Compound; Symmetry; Method; Remark; Result; experimental value
WLu2O6; P212121; DFT-HSE06; -; "calculated min. direct gap 5.01 eV; calculated band-gap energy (incl. SOC) 4.89 eV; calculated minimum direct band gap with spin-orbit coupling 4.89 eV"; -
VRaN2; Cmce; DFT-HSE06; -; "calculated min. direct gap 1.28 eV; calculated band-gap energy (incl. SOC) 1.17 eV; calculated minimum direct band gap with spin-orbit coupling 1.28 eV"; -
MoWS4; Amm2; GW (G0W0 from r²SCAN); -; "calculated min. direct gap 2.11 eV; QP weight at the VBM 0.75; Z(CBM) 0.76; calculated band-gap energy (incl. SOC) 1.48 eV; calculated minimum direct band gap with spin-orbit coupling 1.93 eV"; MoWS4 (alloy, P63/mmc): smallest direct gap = 1.92 eV (80 K, reflectance), band gap = 1.4 eV (photoluminescence at ambient conditions)
BiAg6F12; P-1; DFT-HSE06; -; "calculated min. direct gap 1.01 eV; calculated band-gap energy (incl. SOC) 0.98 eV"; -
Na2GeP2; Ibam; DFT-HSE06; -; "calculated min. direct gap 1.73 eV; calculated band-gap energy (incl. SOC) 1.46 eV"; -
NpSc2O6; P42/mnm; DFT-r2SCAN; -; "calculated min. direct gap 2.10 eV; calculated band-gap energy (incl. SOC) 1.77 eV"; -
RbLiHo2O4; Cmcm; DFT-r2SCAN; 4f levels left out; calculated min. direct gap 4.18 eV; -
Nd2LaNa3Se6; C2/m; DFT-HSE06; 4f levels left out; calculated min. direct gap 2.97 eV; -